Simulation summary

According to r2SCAN+rVV10, triclinic TlC4O2F2 (No. 2) has a shear modulus of 11 GPa and a Young's modulus E of 29 GPa.

At the r2SCAN+rVV10 level, monoclinic HgTh2N2S2 (No. 12) shows a V/N of 20.4 Å3/atom.

At the r2SCAN+rVV10 level, hexagonal Cs2KP (No. 194) (remark: without LO-TO splitting) shows a highest phonon wavenumber at q = 0 (without LO–TO splitting) of 159 1/cm.

According to r²SCAN, BaAuAs (P63/mmc) has a QTAIM atomic charge q(Au) of -0.63 e.

According to GGA-PBE, orthorhombic LuFe4Ge2 (No. 58) has an E_f of -0.31 eV per atom.

According to GGA-PBE, orthorhombic Y2RhPtGa2 (No. 31) has a B_0 of 111 GPa.

According to r2SCAN+rVV10, from the elastic constants, tetragonal BaMg4GeAs2 (No. 123) has a polycrystalline P-wave velocity V_P of 4.50 km/s, a polycrystalline transverse sound velocity of 2.46 km/s and a θ_D from the elastic constants C_ij of 269 K.

At the r²SCAN level, tetragonal ScNi4P2 (No. 136) shows a magnetization M of 0.00 μB/atom.

At the GGA-PBE level, HoTiSi (P4/nmm) shows a V/N of 20.4 Å3/atom.

At the r2SCAN+U level, monoclinic NaFeCrO5 (No. 15) shows a mass density of 3.57 g/cm³ and a ΔE vs. competing phases of 41 meV atom⁻¹.

According to r²SCAN, monoclinic Na3TlF6 (No. 12) has a V/N of 15.5 Å3/atom.

At the r2SCAN+rVV10 level, tetragonal VAsO4 (No. 109) shows a maximum local magnetic moment of 1.39 μB, a magnetic polarization J of 0.00 T, a spin polarization ratio at the Fermi energy (absolute value) of 0.0 % and a FM stabilisation energy against the most favourable competing order of -9 meV per magnetic atom.

According to r2SCAN+D4, monoclinic SiPH6I (No. 8) has an E_f of -0.09 eV per atom.

According to r²SCAN, monoclinic iron(III) hydroxide (No. 9) has a magnetization M of 0.00 μB/atom.

At the r²SCAN level, tetragonal Li4WO5 (No. 87) shows a shear modulus of 76 GPa and a Young's modulus E of 178 GPa.

At the r²SCAN level, monoclinic Co2HTeO6 (No. 4) shows an E_f of -1.12 eV per atom.

At the r²SCAN level, orthorhombic MnMoN2 (No. 57) shows a shear modulus of 124.8 GPa and a Young's modulus E of 321 GPa.

According to DD-r2SCANH with spin-orbit coupling, trigonal HfZrSe2S2 (No. 156) has an excess of the smallest direct bandgap over the fundamental bandgap at the DD-r2SCANH level of 0.65 eV.

According to r²SCAN, CsAsBr6 (R-3) has a mass density of 4.20 g/cm³ and an E_coh of 2.13 eV per atom.

At the r2SCAN+U level, monoclinic lithium cobalt phosphate (No. 7) shows a magnetization M of 0.00 μB/atom. In the lab, LiCoPO4 (olivine, orthorhombic, Pnma) shows a saturation moment per atom of 0.5143 μB (along b, pulsed-field magnetization).

At the r2SCAN+rVV10 level, rhombohedral AuInS2 (No. 166) shows a negative of the reaction energy for O2 uptake of 4.04 eV per molecule and a gravimetric O2 uptake in the first step of 2.1 %.

According to r2SCAN+rVV10, hexagonal Rb3Na3MgS4 (No. 186) has a calculated E_g of 3.02 eV.

At the r²SCAN level, orthorhombic Cr2NCl (No. 33) shows an E_f of -0.54 eV per atom.

At the GGA-PBE level, orthorhombic RbCuZrS3 (No. 63) shows a calculated E_g of 0.63 eV. Experiment gives it a band gap of 1.44 eV (diffuse reflectance).